| compound | symmetry | theory | atomic volume [Å3/atom] | measured |
|---|---|---|---|---|
| Na2SnS2F2 | C2/m | DFT-r2SCAN | 18.4 | - |
| rhombohedral K4La3PrS8 | No. 166 | r2SCAN+rVV10 | 28.5 | - |
| Tl2CaFeCl6 | P21/c | r2SCAN+U+rVV10 | 26.1 | - |
| monoclinic RbPuBrCl3 | No. 12 | r2SCAN+rVV10 | 30.6 | - |
| YPd6Ge | P4/mmm | DFT-r2SCAN | 16.0 | - |
| C8H6BrN | P-1 | r2SCAN+rVV10 | 11.3 | volume 12.22 Å³/atom (296 K, diffraction) |
| Hf4GaP | P4/mcc | DFT-r2SCAN | 18.5 | - |
| tetragonal Sr2MgRh2 | No. 127 | DFT-r2SCAN | 24.0 | - |
| tetragonal Pt9CuIn2 | No. 123 | DFT-r2SCAN | 15.6 | - |
| monoclinic FePtSb4 | No. 10 | DFT-r2SCAN | 22.3 | - |
| triclinic C28H30N4NiO8 | No. 2 | r2SCAN+rVV10 | 9.3 | - |
| orthorhombic Rb3TaS4 | No. 62 | r2SCAN+rVV10 | 31.5 | - |